Computed values

Compound & Space group & System & Theory & Result & experiment \\
\hline
Pb4SSeTe2 & Pmm2 & - & r2SCAN & a-axis lattice constant 4.441 Å; lattice parameter b 6.348 Å; c-axis length 8.940 Å; calculated density 7.873 g cm⁻³; nearest-neighbor distance averaged over all atoms 3.068 Å & - \\
r-boron nitride & R3m, rhombohedral & (0001)-plane biaxial strain: -1.5% & r²SCAN+rVV10 & a-axis lattice constant 2.465 Å; c-axis length 9.669 Å; calculated density 2.431 g cm⁻³; nearest-neighbor distance averaged over all atoms 1.423 Å; min. B–1NN distance 1.423 Å; largest B–ligand distance in the first coordination shell 1.423 Å & unstrained BN (r-BN, R3m): a = 2.504, c = 10 Å (298 K, X-ray structural analysis), density 2.29 g/cm³ \\
In$_{2}$Ga$_{6}$Se$_{7}$S & P3m1, trigonal & - & r²SCAN+D3(BJ) & a-axis lattice constant 3.793 Å; c-axis length 32.59 Å; calculated density 5.041 g cm⁻³; nearest-neighbor distance averaged over all atoms 2.484 Å; min. In–1NN distance 2.593 Å; largest In–ligand distance in the first coordination shell 2.609 Å & - \\
Zr$_{3}$Pd$_{2}$Zn & P4mm, tetragonal & - & r2SCAN & a-axis lattice constant 3.290 Å; c-axis length 10.25 Å; calculated density 8.264 g cm⁻³; nearest-neighbor distance averaged over all atoms 2.804 Å & - \\
Li$_{2}$Cd$_{2}$PSb & R3m, rhombohedral & - & PBEsol & a-axis lattice constant 4.480 Å; c-axis length 21.95 Å; calculated density 5.111 g cm⁻³; nearest-neighbor distance averaged over all atoms 2.663 Å & - \\
BaHfP$_{2}$O$_{8}$ & P$\bar{3}$m1, trigonal & (0001)-plane biaxial strain: +0.75% & r2SCAN & a-axis lattice constant 5.303 Å; c-axis length 7.476 Å; calculated density 4.613 g cm⁻³; nearest-neighbor distance averaged over all atoms 1.692 Å; min. P–1NN distance 1.504 Å; largest P–ligand distance in the first coordination shell 1.547 Å & - \\
Nb$_{2}$W$_{3}$Mo$_{4}$ & P$\bar{3}$m1, trigonal & (0001)-plane biaxial strain: -0.5% & r2SCAN & a-axis lattice constant 4.469 Å; c-axis length 8.371 Å; calculated density 12.86 g cm⁻³; nearest-neighbor distance averaged over all atoms 2.731 Å; min. W–1NN distance 2.722 Å; largest W–ligand distance in the first coordination shell 3.179 Å & - \\
SrCa3Pt & Pm-3m & - & r2SCAN & a-axis lattice constant 5.717 Å; calculated density 3.582 g cm⁻³; nearest-neighbor distance averaged over all atoms 3.095 Å & - \\
SnSiGe$_{2}$ & Pmm2, orthorhombic & - & r2SCAN & a-axis lattice constant 4.114 Å; lattice parameter b 4.133 Å; c-axis length 5.860 Å; calculated density 4.867 g cm⁻³; nearest-neighbor distance averaged over all atoms 2.492 Å; min. Si–1NN distance 2.451 Å & - \\
CrSnO$_{4}$ & Cmmm, orthorhombic & - & r2SCAN & a-axis lattice constant 6.500 Å; lattice parameter b 6.548 Å; c-axis length 3.053 Å; calculated density 5.998 g cm⁻³; nearest-neighbor distance averaged over all atoms 1.940 Å; average bond length from Cr to its 6 closest atoms 1.928 Å & - \\
CaMgAu$_{2}$ & P4/mmm, tetragonal & - & r2SCAN & a-axis lattice constant 3.449 Å; c-axis length 6.894 Å; calculated density 9.278 g cm⁻³; nearest-neighbor distance averaged over all atoms 2.926 Å; average bond length from Ca to its 14 closest atoms 3.264 Å & - \\
tin sesquioxide & P2$_{1}$/c, monoclinic & (001)-plane biaxial strain: -1.5% & r2SCAN & a-axis lattice constant 7.290 Å; lattice parameter b 5.322 Å; c-axis length 7.749 Å; calculated density 6.889 g cm⁻³; nearest-neighbor distance averaged over all atoms 2.066 Å; min. Sn–1NN distance 2.031 Å & - \\
YMn2Si2 & Fmmm & - & r2SCAN & a-axis lattice constant 5.490 Å; lattice parameter b 5.491 Å; c-axis length 10.49 Å; calculated density 5.356 g cm⁻³; nearest-neighbor distance averaged over all atoms 2.510 Å; average bond length from Si to its 5 closest atoms 2.403 Å & YMn2Si2 (ThCr2Si2 type, I4/mmm): density 5.18 g/cm³ (powder, 293 K, from lattice constants, neutron diffraction) \\
Cr4Ru & I4/m & -1% biaxial strain in the (001) plane & r2SCAN & a-axis lattice constant 6.373 Å; c-axis length 2.877 Å; calculated density 8.782 g cm⁻³; nearest-neighbor distance averaged over all atoms 2.455 Å; min. Cr–1NN distance 2.433 Å; largest Cr–ligand distance in the first coordination shell 2.961 Å & - \\
15R-zinc sulfide & R3m, rhombohedral & - & r2SCAN & a-axis lattice constant 3.807 Å; c-axis length 46.80 Å; calculated density 4.131 g cm⁻³; nearest-neighbor distance averaged over all atoms 2.334 Å & a = 3.83, c = 46.84 Å (15R); ZnS (phase not stated): density 4.087 g/cm³ (298 K) \\
K$_{2}$CdSnS$_{4}$ & I$\bar{4}$2m, tetragonal & (110)-plane biaxial strain: +1% & r2SCAN & a-axis lattice constant 7.816 Å; c-axis length 6.830 Å; calculated density 3.483 g cm⁻³; nearest-neighbor distance averaged over all atoms 2.664 Å; min. Cd–1NN distance 2.604 Å; largest Cd–ligand distance in the first coordination shell 2.607 Å & unstrained K2CdSnS4 (monoclinic): density 3.209 g/cm³ (X-ray density) \\
MgB$_{2}$GeO$_{6}$ & R$\bar{3}$, rhombohedral & - & r2SCAN & a-axis lattice constant 4.573 Å; c-axis length 14.40 Å; calculated density 4.097 g cm⁻³; nearest-neighbor distance averaged over all atoms 1.502 Å & - \\
ReNi$_{2}$ & Cmcm, orthorhombic & - & r2SCAN & a-axis lattice constant 7.584 Å; lattice parameter b 4.425 Å; c-axis length 4.205 Å; calculated density 14.29 g cm⁻³; nearest-neighbor distance averaged over all atoms 2.502 Å & - \\
Na4RaP2 & R-3m & -3% uniaxial strain along [1-100] & HSE06 & a-axis lattice constant 4.811 Å; c-axis length 26.46 Å; calculated density 3.500 g cm⁻³; nearest-neighbor distance averaged over all atoms 2.929 Å; min. Ra–1NN distance 3.494 Å; largest Ra–ligand distance in the first coordination shell 3.701 Å & - \\
YV2Ga2 & I4/mmm & - & r2SCAN & a-axis lattice constant 3.832 Å; c-axis length 11.92 Å; calculated density 6.266 g cm⁻³; nearest-neighbor distance averaged over all atoms 2.639 Å; min. Ga–1NN distance 2.532 Å; largest Ga–ligand distance in the first coordination shell 2.571 Å & - \\
CsKPbF$_{6}$ & P3m1, trigonal & (0001)-plane biaxial strain: -2% & r2SCAN & a-axis lattice constant 6.136 Å; c-axis length 4.935 Å; calculated density 5.090 g cm⁻³; nearest-neighbor distance averaged over all atoms 2.259 Å; min. F–1NN distance 2.072 Å; largest F–ligand distance in the first coordination shell 2.080 Å & - \\
TaNb$_{2}$MoP$_{4}$ & Pmm2, orthorhombic & - & r2SCAN & a-axis lattice constant 3.279 Å; lattice parameter b 3.306 Å; c-axis length 11.47 Å; calculated density 7.832 g cm⁻³; nearest-neighbor distance averaged over all atoms 2.511 Å & - \\
Pd$_{7}$In & I4/mmm, tetragonal & - & r2SCAN & a-axis lattice constant 3.940 Å; c-axis length 15.89 Å; calculated density 11.57 g cm⁻³; nearest-neighbor distance averaged over all atoms 2.781 Å & - \\
cubic copper nitride & - & - & HSE06 & a-axis lattice constant 3.818 Å; calculated density 6.105 g cm⁻³; nearest-neighbor distance averaged over all atoms 1.909 Å; min. N–1NN distance 1.909 Å; largest N–ligand distance in the first coordination shell 1.909 Å & a = 3.8 Å (cubic), density 6.12 g/cm³ (cubic, calculated density) \\
LaPtInGa$_{2}$ & F222, orthorhombic & - & r2SCAN & a-axis lattice constant 6.134 Å; lattice parameter b 6.142 Å; c-axis length 11.08 Å; calculated density 9.359 g cm⁻³; nearest-neighbor distance averaged over all atoms 2.717 Å; average bond length from Pt to its 4 closest atoms 2.655 Å & - \\
NaAlAsH & P63mc & +2% uniaxial strain along [11-20] & r2SCAN & a-axis lattice constant 3.990 Å; c-axis length 10.75 Å; calculated density 2.786 g cm⁻³; nearest-neighbor distance averaged over all atoms 2.051 Å; min. Al–1NN distance 1.655 Å; largest Al–ligand distance in the first coordination shell 1.655 Å & - \\
LaLuO3 & Pnma & +1% biaxial strain in the (001) plane & r2SCAN & a-axis lattice constant 6.069 Å; lattice parameter b 8.456 Å; c-axis length 5.768 Å; calculated density 8.120 g cm⁻³; nearest-neighbor distance averaged over all atoms 2.244 Å; min. Lu–1NN distance 2.201 Å & - \\
CsK2Rb2F5 & C2/m & -3% uniaxial strain along [001] & r2SCAN & a-axis lattice constant 13.20 Å; lattice parameter b 3.976 Å; c-axis length 9.387 Å; calculated density 3.658 g cm⁻³; nearest-neighbor distance averaged over all atoms 2.713 Å; min. K–1NN distance 2.648 Å & - \\
SnSi$_{3}$Ge$_{4}$ & P3m1, trigonal & 1 GPa & r2SCAN & a-axis lattice constant 3.995 Å; c-axis length 13.19 Å; calculated density 4.494 g cm⁻³; nearest-neighbor distance averaged over all atoms 2.430 Å; min. Si–1NN distance 2.400 Å; largest Si–ligand distance in the first coordination shell 2.592 Å & - \\
δ′-NbN & P63/mmc & +0.8% uniaxial strain along [0001] & r2SCAN & a-axis lattice constant 2.965 Å; c-axis length 5.628 Å; calculated density 8.288 g cm⁻³; nearest-neighbor distance averaged over all atoms 2.216 Å; min. N–1NN distance 2.216 Å; largest N–ligand distance in the first coordination shell 2.216 Å & unstrained NbN (fcc, Fm-3m): density 8.47 g/cm³; unstrained NbN (hexagonal, P63/mmc): a = 2.968, c = 5.548 Å \\
GaMoO$_{4}$F & P4/nmm, tetragonal & 8 GPa & HSE06 & a-axis lattice constant 6.664 Å; c-axis length 3.875 Å; calculated density 4.799 g cm⁻³; nearest-neighbor distance averaged over all atoms 1.787 Å; min. Mo–1NN distance 1.739 Å; largest Mo–ligand distance in the first coordination shell 1.739 Å & - \\
rhombohedral barium titanate & - & (0001)-plane biaxial strain: +0.8% & r2SCAN & a-axis lattice constant 5.726 Å; c-axis length 6.980 Å; calculated density 5.863 g cm⁻³; nearest-neighbor distance averaged over all atoms 2.051 Å; min. Ba–1NN distance 2.779 Å; largest Ba–ligand distance in the first coordination shell 2.933 Å & unstrained BaTiO3 (P4mm): density 6 g/cm³ (300 K); unstrained BaTiO3 (R3m): a = 5.655, c = 6.953 Å (diffraction) \\